Calculated properties

compound; symmetry; case; measured; theory; V/N [A^3/atom]
AgI3In2; Pnma; -; -; DFT-r2SCAN; 38.1
scandium monotelluride; Fm-3m; -; ScTe (P63/mmc): volume = 24.71 Å³/atom (293 K, diffraction); DFT-r2SCAN; 25.5
Ba2ZnUO6; Fm-3m; -; -; DFT-HSE06; 14.8
Bi4La2O9; C2; -; -; r²SCAN+rVV10; 16.6
Cr4Mo; I4/m; -; -; DFT-r2SCAN; 13.5
La5Si3; P6_3/mcm; -; La5Si3 (I4/mcm): volume = 28.05 Å³/atom (diffraction); DFT-r2SCAN; 30.2
orthorhombic FeLuO3; -; -; volume = 10.94 Å³/atom (diffraction); r²SCAN+U; 11.0
CaF6W; R-3m; -; -; DFT-HSE06; 18.8
K2NaCl3; P-3m1; -; -; DFT-r2SCAN; 27.9
Al4CoFe3; P4/mmm; ISPIN = 1; -; DFT-r2SCAN; 11.4
LiS2Zr; R3m; -; -; DFT-r2SCAN; 18.3
GdScO3; P63cm; -; GdScO3 (Pnma): volume = 12.47 Å³/atom (diffraction); DFT-r2SCAN; 13.8
Be31CrO32; Cm; -; -; DFT-r2SCAN; 7.3
La3S6Sb; Cmc2_1; -; -; r²SCAN+rVV10; 27.1
ordered Cd0.25Zn0.75S; I-42m; -; -; r²SCAN+rVV10; 20.6
CuGaGeS4; I-4; -; -; r²SCAN+rVV10; 20.1
Ba4CeMn3O12; R-3m; -; volume = 13.88 Å³/atom (diffraction); DFT-r2SCAN; 14.0
BiInRb; P4/nmm; -; -; r²SCAN+rVV10; 39.5
ordered Sc0.5Al0.5N; Pna2_1; -; -; r²SCAN+rVV10; 12.1
ordered Mg0.25Cd0.25Zn0.5Te; I-42m; -; -; r²SCAN+rVV10; 31.2
I4Na2Sr; Cmmm; -; -; r²SCAN+rVV10; 38.3
AuCu72Si23; P-6m2; -; -; DFT-r2SCAN; 11.7
rock-salt PPa; -; -; -; DFT-r2SCAN; 22.1
Os2Zn2B; Cmcm; -; -; DFT-r2SCAN; 12.6